{"compound": "orthorhombic GeSe", "method": "HSE06", "calculated min. direct gap [eV]": 1.382, "measured": "smallest direct gap = 1.15 eV (single crystal, room-temperature absorption)"}
{"compound": "MoSeTe", "space_group": "P-3m1, No. 164", "system": "ultrathin sheet, 1 layer", "method": "r²SCAN", "calculated min. direct gap [eV]": 1.373}
{"compound": "tetragonal HfO2 (100) surface", "system": "7.1 Å film", "method": "PBE", "calculated min. direct gap [eV]": 3.807, "measured": "bulk HfO2 (monoclinic, P21/c): smallest direct gap = 5.61 eV (powder, 300 K, diffuse reflectance)"}
{"compound": "rock-salt KCl", "space_group": "Fm-3m", "system": "(001) surface, 18.7 Å film", "method": "WC", "calculated min. direct gap [eV]": 5.167, "measured": "bulk KCl (NaCl type, Fm-3m): band gap = 8.5 eV"}